{"formula": "WIn₂AsO₈", "sg": "Cmmm", "xc": "HSE", "cell volume per atom [Å³/atom]": 11.6}
{"formula": "Fr₃CsPt₂H₄", "sg": "Amm2", "xc": "HISS", "cell volume per atom [Å³/atom]": 27.5}
{"formula": "ScSbO₄", "sg": "Cmmm", "xc": "GGA-PBEsol", "cell volume per atom [Å³/atom]": 11.9}
{"formula": "GaAl2As2Sb", "sg": "I-4m2", "case": "at 6 GPa", "xc": "LDA", "cell volume per atom [Å³/atom]": 22.4}
{"formula": "HfSn₂S₆", "sg": "R3̄", "xc": "rVV10", "cell volume per atom [Å³/atom]": 23.6}
{"formula": "RuP4", "sg": "C2221", "xc": "r²SCAN", "cell volume per atom [Å³/atom]": 15.5, "experiment": "RuP4 (P-1): volume = 15.44 Å³/atom (diffraction)"}
{"formula": "A15 W", "case": "+1.5% biaxial strain parallel to (001)", "xc": "GGA-PBEsol", "cell volume per atom [Å³/atom]": 16.3, "experiment": "unstrained W (Pm-3n): volume = 16.42 Å³/atom (diffraction)"}
{"formula": "ScAlN₂", "sg": "P3̄m1", "xc": "GGA-PBEsol", "cell volume per atom [Å³/atom]": 9.8}